DFT results

ordered Ge0.5Si2.5N4 (No. 166), +0.8% biaxial strain in the (0001) plane by HSE06@PBE → calculated smallest direct gap 3.516 eV
AgCd2InS4 (Pmn21) by PBEsol → formation energy -0.52 eV/atom
diamond cubic Si by revPBE → bulk modulus 86 GPa; vs measured: bulk modulus = 100 GPa (single crystal, 298 K, from single-crystal elastic constants)
Mn2CoNi (No. 47) by PBE → longest distance from Ni to its first shell of neighbours 2.522 Å
Sc2TiBiO6 (No. 146) by PBE → volume 12.7 Å³/atom
SiGe (Imm2) by PBE → transverse speed of sound in a polycrystal 3.806 km/s, elastic Debye temperature 446.9 K
ordered MgSn0.5Ge0.5O3 (No. 146) by r²SCAN+D3(BJ) → calculated band gap 3.90 eV
ordered Sn0.25Ge0.75Se0.5Te0.5 (No. 6), -1% biaxial strain in the (001) plane by rev-vdW-DF2 → volume 26.2 Å³/atom
LiWRu2 (No. 225) by PBEsol → elastic constant C44 98.47 GPa, Poisson's ratio (Hill average) 0.323, longitudinal speed of sound in a polycrystal 5.542 km/s, transverse speed of sound in a polycrystal 2.835 km/s, elastic Debye temperature 398.1 K
Ga5AlN6 (P3m1), +1% uniaxial strain along [11-20] by GFN1-xTB (tight binding) → volume 12.9 Å³/atom
Co2NiCu2 (No. 160), -1.5% biaxial strain in the (0001) plane, other dimensions held by PBEsol → net magnetic moment 0.70 μB/atom
ordered Ti0.5Zr0.5O2 (No. 4), on the lattice of HfZrO4 by PBE → calculated band gap 2.73 eV; vs measured: unstrained Ti0.5Zr0.5O2 (alloy, Pbcn): band gap = 3.65 eV (diffuse reflectance at room temperature)
TaWS3Se (P3m1), +2% biaxial strain in the (0001) plane by PBE+D3(BJ) → strain normal to the (0001) plane -0.530 %
Sr2Fe2OS2F2 (No. 139), +2% uniaxial strain along [100] by PBE → density of states within about 0.2 eV of the Fermi level 0.385 states/eV per atom, largest spin moment on one atom 3.443 μB, energy relative to the unstrained cell 1.732 meV/atom, uniaxial stress, positive in tension 1.904 GPa; vs measured: unstrained Sr2Fe2OS2F2 (I4/mmm): ordered moment = 3.3 μB (for Fe, 12 K, neutron powder diffraction)
Al3B5N8 (Pmm2), at 1.5 GPa by rev-vdW-DF2 → volume 9.9 Å³/atom
PdBi (No. 194) by vdW-DF-C09 → density of states within about 0.2 eV of the Fermi level 0.472 states/eV per atom, mean Fermi velocity 8.482 10⁵ m/s
Mg6GaSb (No. 187) by PET-OMAD-S (machine-learned potential) → volume 21.4 Å³/atom
AgCrF4 (No. 13) by PBE+U → volume 14.9 Å³/atom
Pb4ZrO6 (No. 167) by r²SCAN → mean electron effective mass 0.57 m_e
ordered Ge0.5Sn0.5V2C2 (No. 156) by r²SCAN (remark: doubtful) → density of states within about 0.2 eV of the Fermi level 0.382 states/eV per atom
hcp Ni, +3% biaxial strain in the (0001) plane by EAM (force field) → volume 11.3 Å³/atom; vs measured: unstrained Ni (Fm-3m): volume = 10.94 Å³/atom (293 K, diffraction)
ordered Zr0.25Hf0.75Si (No. 6), -2.4% biaxial strain in the (001) plane by PET-OMat-S (machine-learned potential) → volume 16.8 Å³/atom
LuNbSe4 (No. 187) by optB88-vdW → volume 25.0 Å³/atom
SiC (No. 166) by PBEsol → volume 11.1 Å³/atom; vs measured: SiC (R3m): volume = 10.33 Å³/atom (diffraction)
ScGe2SbSe5 (No. 156) by GW (G0W0 from PBEsol) → calculated band gap 0.88 eV
ScNbAs2 (No. 187) by SevenNet-0+D3(BJ) (machine-learned potential) → volume 18.6 Å³/atom
InBAsSb (Pmm2) by PBEsol → lattice constant a 3.428 Å, lattice constant b 4.049 Å, lattice constant c 6.420 Å, density 6.006 g/cm³, mean distance to the nearest neighbour 2.280 Å, shortest distance from B to its first shell of neighbours 2.066 Å
ordered W0.5Mo0.5S2, free-standing 2D crystal by r²SCAN+rVV10 → ionization energy 6.07 eV
Fe7Co (No. 229), -1.2% biaxial strain in the (001) plane by PBEsol → density of states within about 0.2 eV of the Fermi level 0.868 states/eV per atom, spin polarisation near the Fermi level 28.89 %, largest spin moment on one atom 2.332 μB, mean in-plane stress, positive in tension -3.776 GPa
ZrRuN2 (No. 166), +3.6% shear strain between [0001] and [1-100] by r²SCAN → lowest optical phonon at the zone centre (negative if imaginary) 81.49 cm⁻¹
Rh (No. 225) by PBEsol → bulk modulus 292 GPa; vs measured: bulk modulus = 270.4 GPa (measurement temperature between 1 and 300 K)
MgCdZn4S6 (R3m), +1% biaxial strain in the (11-20) plane by MACE-MPA-0 (machine-learned potential) → energy relative to the unstrained cell 1.491 meV/atom, mean in-plane stress, positive in tension 1.103 GPa